| Compound | Space group | System | Theory | Remark | Result | experimental value |
|---|---|---|---|---|---|---|
| scheelite-type barium tungstate | I4$_{1}$/a | - | DFT-HSE06 | - | theoretical direct band gap 6.38 eV | - |
| BiMnO2F2 | C2/c | - | r²SCAN+rVV10 | - | ρ 7.05 g/cc; E$_{compound}$ − E$_{competing}$ phases 47 meV/atom; cohesive energy E$_{c}$ 4.48 eV per atom | - |
| ThMn2C | P4/nmm | - | r²SCAN+rVV10 | the magnetic order is undecided | net spin moment 0.00 Bohr magnetons per atom | - |
| Co$_{4}$Si | P$\bar{3}$m1 | - | DFT-r2SCAN | - | theoretical E$_{g}$ 0.00 eV | - |
| HgS$_{2}$O$_{7}$ | P2$_{1}$ | - | DFT-r2SCAN | - | net spin moment 0.00 Bohr magnetons per atom | - |
| Li$_{2}$CO$_{3}$ (lithium carbonate) | C222$_{1}$ | start: r²SCAN | GW (G₀W₀@r²SCAN) | - | theoretical E$_{g}$ 9.41 eV | Li2CO3 (C2/c): optical gap 7.5 eV (roughly, between 7.1 and 7.6 eV by the onset's assumed shape, at 295 K, by reflection electron energy loss spectroscopy) |
| PuO$_{2}$(OH)$_{2}$·H$_{2}$O | P1 | - | r²SCAN+rVV10 | - | theoretical direct band gap 1.51 eV | - |
| RuScSr2O6 | P21/m | - | DFT-r2SCAN | - | ρ 5.46 g/cc; E$_{compound}$ − E$_{competing}$ phases 37 meV/atom; cohesive energy E$_{c}$ 5.83 eV per atom | - |
| Rb$_{2}$KInF$_{6}$ | P4$_{2}$/mmc | - | DFT-r2SCAN | - | net spin moment 0.00 Bohr magnetons per atom | - |
| SrMgHf$_{2}$O$_{6}$ | R3 | - | PBE0 | - | ΔE$_{f}$ -3.32 eV per atom | - |
| hexagonal yttrium manganite | P6$_{3}$cm | - | DFT-r2SCAN | - | average volume per atom 12.3 A^3/atom | volume 12.52 Å³/atom (200 K, diffraction) |
| Ca$_{3}$Mn$_{4}$O$_{8}$ | C2 | - | DFT-r2SCAN | - | net spin moment 0.00 Bohr magnetons per atom | - |
| KCuFe$_{2}$Se$_{4}$ | P2 | - | r²SCAN+rVV10 | - | largest site-resolved magnetic moment 3.29 Bohr magnetons; magnetization 0.00 T; lowest energy among non-FM spin configurations, referenced to FM -388 meV per magnetic atom | - |
| CsLiOs2O6 | P63/mmc | - | r²SCAN with spin-orbit coupling, self-consistent | - | MAE per unit volume K in r2SCAN with self-consistent spin-orbit coupling -13.13 MJ/m³; self-consistent r2SCAN magnetic anisotropy energy per magnetic atom -5.658 meV | - |
| ThNb4C4 | I4/m | - | DFT-r2SCAN | - | ΔE$_{f}$ -0.64 eV per atom | - |
| Gd4TeSeS4 | No. 10 | - | r²SCAN+D3 | - | average volume per atom 25.8 A^3/atom | - |
| SrP$_{2}$N$_{4}$ | Ama2 | - | DFT-r2SCAN | - | net spin moment 0.00 Bohr magnetons per atom | - |
| CsCd$_{4}$As$_{3}$ | P4/mmm | - | DFT-r2SCAN | - | average volume per atom 28.1 A^3/atom | volume 27.29 Å³/atom (200 K, diffraction) |
| CsInTe$_{2}$ | I4/mcm | - | DFT-HSE06 | - | average volume per atom 40.9 A^3/atom | CsInTe2 (C2/c): volume 42.56 Å³/atom (293 K, diffraction) |
| ThAu$_{2}$Si$_{2}$ | I4/mmm | - | DFT-r2SCAN | - | elastic shear modulus 51 GPa; elastic modulus 137 GPa | - |
| AgAuBr$_{4}$ | C2/c | - | DFT-r2SCAN | - | ion-clamped dielectric constant (r²SCAN) 7.45 | - |
| LaRhC$_{2}$ | P4$_{1}$ | - | DFT-PBE | - | ΔE$_{f}$ -0.34 eV per atom | - |
| SrPt$_{2}$Si$_{2}$ | P4/nmm | spin-unpolarized | DFT-r2SCAN | - | average volume per atom 18.3 A^3/atom | - |
| NaAg$_{3}$HfTe$_{4}$ | P$\bar{4}$3m | - | r²SCAN+rVV10 | - | net spin moment 0.00 Bohr magnetons per atom | - |
| (H$_{3}$O)H$_{3}$SCl$_{2}$ | Pm | - | r²SCAN+D4 | - | ΔE$_{f}$ -0.64 eV per atom | - |
| Tm2S3 | R-3 | - | DFT-HSE06 | 4f levels left out | theoretical direct band gap 3.59 eV | - |
| Cs$_{2}$NiPdF$_{6}$ | P4/mmm | - | r²SCAN+U | - | ΔE$_{f}$ -2.36 eV per atom | - |
| Ta$_{2}$VCoB$_{4}$ | Amm2 | - | DFT-r2SCAN | - | average volume per atom 10.0 A^3/atom | - |
| Ti2GeO6 | C2 | - | DFT-r2SCAN | - | ρ 2.22 g/cc; E$_{compound}$ − E$_{competing}$ phases 147 meV/atom; cohesive energy E$_{c}$ 6.04 eV per atom | - |
| Eu$_{2}$Cr$_{5}$O$_{10}$ | P$\bar{1}$ | - | DFT-r2SCAN | - | ΔE$_{f}$ -2.67 eV per atom | - |
| CsNbI$_{6}$ | F$\bar{4}$3m | - | r²SCAN+rVV10 | - | ρ 4.46 g/cc; E$_{compound}$ − E$_{competing}$ phases 48 meV/atom; cohesive energy E$_{c}$ 2.85 eV per atom | - |
| Sn(TeO$_{3}$)$_{2}$ | P$\bar{3}$ | - | DFT-PBE | - | ΔE$_{f}$ -1.10 eV per atom | - |